DFT results

1. GdPt in #62: r2SCAN, corrected for spin-orbit coupling ΔEf -1.2 eV atom⁻¹; vs experimental value: formation enthalpy -218.6 kJ/mol (powder, direct synthesis calorimetry)
2. omeiite (OsAs2): optB88-vdW ΔEf -0.2 eV atom⁻¹
3. La4InSbS9 in #92, geometry: r2SCAN: HSE06 with spin-orbit coupling theoretical bandgap 3.1 eV; vs experimental value: optical gap 2.07 eV
4. Zr2InC MAX phase: optB86b-vdW B0 125 GPa; vs experimental value: bulk modulus 127 GPa (211 MAX phase, hexagonal, powder, high-pressure XRD in DAC)